When rhombohedral CsBaLa3Sb2Se3 (R3m) is calculated with HSE06, the cell volume per atom is 36.3 Å3/atom.
We ran r2SCAN on HoZrN2 (R-3m) and found that its formation energy per atom is -2.01 eV per atom.
When PbBiO2Cl (Cmcm) is calculated with HSE06, the calculated smallest valence-to-conduction band separation at the same k-point is 3.09 eV. Experiment gives it an optical gap of 2.45 eV (at an unstated temperature, by diffuse reflectance, on a powder).
We ran r2SCAN+U on tetragonal KCrNbF6 (I-4m2) and found that its formation energy per atom is -2.87 eV per atom.